DFT results

According to DFT (PBE), BiNaO6Zr2 (space group Amm2) has a density ρ of 5.780 g/cm3, a nearest-neighbor distance averaged over all atoms of 2.091 Å, a unit cell dimension a of 8.312 Å, a lattice parameter b of 5.816 Å, a length of lattice vector c of 6.066 Å and a Bi-site bond length averaged over the 5 nearest neighbours of 2.382 Å. At the PBE+U level, Pt2MnO4 (space group Fd-3m) shows a volume per atom of 13.1 Å³ per atom. According to DFT (LDA), Fe2PdPt (space group Pmm2) (no spin) has a computed E_gap of 0.00 eV. In the lab, BaFeO3 (cubic perovskite, Pm-3m) shows a saturation moment per atom of 0.7 μB (powder, in a saturating field, magnetisation). At the DFT (r2SCAN) level, BaFeO3 (space group Pm-3m) (spins ferromagnetic) shows a net magnetization of 0.80 μB per atom. At the MACE-MPA-0 (machine-learned potential) level, FePt2Cu (space group P4/mmm) (remark: not the ground state) shows a volume per atom of 14.0 Å³ per atom. According to DFT (PBE), MoO6W (space group P4/n) (-2.25% uniaxial strain along [100], other dimensions held) has a nearest-neighbor distance averaged over all atoms of 1.818 Å, a minimum distance from W to its nearest neighbors of 1.748 Å and a maximum first-shell W–neighbour separation r_max of 1.918 Å. According to PW91, Ba2La2MnO6 (space group I4/mmm) (-1% uniaxial strain along [110]) (remark: doubtful) has an average DOS within approximately ±0.4 eV of the Fermi level of 0.195 states/eV per atom and a DOS spin polarization near EF of -29.67 %. At the DFT (PBE) level, hexagonal close-packed Tc (at 5 GPa) shows an average DOS within approximately ±0.2 eV of the Fermi level of 1.031 states/eV per atom and an average electron speed at the Fermi level of 5.242 10⁵ m/s. According to DFT (r2SCAN), HfMo3N6Nb2 (space group P3m1) (-3% uniaxial strain along [1-100]) has a unit cell dimension a of 2.854 Å, a length of lattice vector c of 17.34 Å, a density ρ of 9.790 g/cm3, a nearest-neighbor distance averaged over all atoms of 2.186 Å, a minimum distance from Mo to its nearest neighbors of 2.164 Å and a maximum first-shell Mo–neighbour separation r_max of 2.193 Å. According to DFT (PBEsol), MoTi (space group Pm-3m) (on the lattice of WMo) has an average DOS within approximately ±0.2 eV of the Fermi level of 1.722 states/eV per atom and an average electron speed at the Fermi level of 4.202 10⁵ m/s. According to DFT (r2SCAN), Cu2CdZrSe4 (space group I-42m) has a hole conductivity effective mass (directional harmonic mean) of 1.233 m₀, a Voigt–Reuss–Hill shear modulus of 13.85 GPa, an E_Hill of 38.68 GPa, a C11 of 74.21 GPa and a C12 of 58.02 GPa. According to DFT (r2SCAN), CuAu-ordered GaInSb2 (remark: without LO-TO splitting) has an ω_max(Γ) of 205 1/cm.